{"compound": "W-Ru-Cu compound WRuCu2", "space_group": "I4/mmm", "method": "GGA-PBEsol", "direction-averaged ρλ [10⁻¹⁶ Ω m²]": 8.893, "ρλ perpendicular to the c-axis [10⁻¹⁶ Ω m²]": 6.933, "c-axis resistivity–mean free path product [10⁻¹⁶ Ω m²]": 20.46, "ν (Hill average)": 0.362, "aggregate compressional wave velocity V_P [km s⁻¹]": 5.174, "polycrystalline transverse sound velocity [km s⁻¹]": 2.404}
{"compound": "Ti2Hg", "space_group": "I4/mmm", "method": "DFT-LDA", "electronic density of states near the Fermi level (within about 0.2 eV) [states/eV per atom]": 0.846, "mean Fermi velocity ⟨v_F⟩ [10⁵ m/s]": 2.629}
{"compound": "tungsten hafnium titanium oxide WHfTiO6", "space_group": "P312", "method": "rMS-RPBEl", "cell volume per atom [Å³/atom]": 11}
{"compound": "AuTlBr4", "space_group": "C2/m", "system": "-1.5% biaxial strain in the (010) plane", "method": "DFT-LDA", "cell volume per atom [Å³/atom]": 29}
{"compound": "Hf-Ta-W compound HfTaW4", "space_group": "Cmmm", "method": "r²SCAN", "electronic density of states near the Fermi level (within about 0.2 eV) [states/eV per atom]": 0.610, "orientationally averaged unscreened plasma frequency [eV]": 5.683, "direction-averaged ρλ [10⁻¹⁶ Ω m²]": 9.973}
{"compound": "lithium indium oxide Li5InO4", "space_group": "P2/m", "method": "SevenNet-l3i5 (machine-learned potential)", "cell volume per atom [Å³/atom]": 10}
{"compound": "TiSiO4", "space_group": "P63mc", "method": "G0W0+BSE", "binding energy of the first direct exciton [eV]": 2.102, "optical gap (lowest bright exciton) [eV]": 5.809, "refractive index at λ = 589 nm from the Bethe–Salpeter equation": 1.603}
{"compound": "W-Rh-Cu-Al compound W2RhCuAl8", "space_group": "P312", "method": "MACE-MPA-0 (machine-learned potential)", "ΔE_f [eV atom⁻¹]": -0.2}
{"compound": "cesium rubidium potassium fluoride CsRb2KF4", "space_group": "Imm2", "method": "HSE", "ΔE_f [eV atom⁻¹]": -2.6}
{"compound": "rhombohedral LaGaO3", "space_group": "R-3c", "system": "+3.6% biaxial strain in the (0001) plane, other dimensions held", "method": "r²SCAN", "lowest optical phonon frequency at Γ (imaginary shown as negative) [cm⁻¹]": 58.30, "direction-averaged optical dielectric constant": 4.739, "isotropically averaged refractive index n(λ → ∞)": 2.177, "optical birefringence (extraordinary minus ordinary)": -0.071}
{"compound": "silver bismuth oxide AgBiO2", "space_group": "P21/m", "method": "r²SCAN", "ρ [g cm⁻³]": 8.092, "avg. NN distance r_NN [Å]": 2.088, "a-axis length [Å]": 6.608, "unit-cell parameter b [Å]": 3.537, "lattice constant c [Å]": 6.792, "conventional unit cell angle β [°]": 115.6}
{"compound": "SnZr3STe7", "space_group": "P3m1", "system": "-3.6% isotropic strain within the (0001) plane", "method": "HSE", "electronic density of states near the Fermi level (within about 0.4 eV) [states/eV per atom]": 0.244}
{"compound": "BaCu2AsP", "space_group": "I4mm", "method": "SOGGA", "cell volume per atom [Å³/atom]": 19}
{"compound": "Mg3Se2Te", "space_group": "Imm2", "method": "r²SCAN", "directional harmonic mean hole mass ⟨1/m_h*⟩⁻¹ [m_e]": 0.747}
{"compound": "anti-ThCr2Si2-type La2BiO2", "method": "PBEsol+SOC", "electronic density of states near the Fermi level (within about 0.2 eV) [states/eV per atom]": 0.171}
{"compound": "Y2Si2S7", "space_group": "C2/m", "method": "r²SCAN", "average electron effective mass [m_e]": 0.44}
{"compound": "Zr4ZnC2Sb", "space_group": "P-6m2", "method": "MACE-MPA-0 (machine-learned potential)", "elastic constant C44 [GPa]": 58.59, "ν (Hill average)": 0.286, "aggregate compressional wave velocity V_P [km s⁻¹]": 5.386, "polycrystalline transverse sound velocity [km s⁻¹]": 2.946, "Debye characteristic temperature from elastic data [K]": 376.7}
{"compound": "FrTl2NbSeS3", "space_group": "Cm", "method": "GGA-PBEsol", "calculated E_gap [eV]": 1.8}
{"compound": "gamma-Ni2SiO4", "system": "(111) biaxial strain, ε_∥ = +3%, ε_⊥ = 0", "method": "PET-OMat-S (machine-learned potential)", "remark": "without LO-TO splitting", "highest optical phonon frequency at Γ [cm⁻¹]": 754, "experiment": "unstrained Ni2SiO4 (Fd-3m): highest zone-centre phonon = 848 cm⁻¹ (Raman)"}
{"compound": "ScSi2NbO8", "space_group": "I-4m2", "method": "HSE", "calculated minimum direct energy gap [eV]": 4.707}
{"compound": "RbCl3", "space_group": "R-3m", "method": "HSE", "cell volume per atom [Å³/atom]": 45}
{"compound": "Nb3Ru4Al", "space_group": "I4/mmm", "method": "HSE", "calculated E_gap [eV]": 0.0}
{"compound": "Fe5Co", "space_group": "Cmmm", "system": "on the lattice of Fe5Ir", "method": "rev-vdW-DF2", "net magnetization [Bohr magnetons per atom]": 2.4}
{"compound": "Nowotny–Juza LiZnAs", "system": "at 4.5 gigapascals", "method": "PBEsol+D3(BJ)", "calculated minimum direct energy gap [eV]": 1.252, "experiment": "LiZnAs (F-43m) at ambient pressure: band gap = 1.51 eV (300 K, optical absorption edge)"}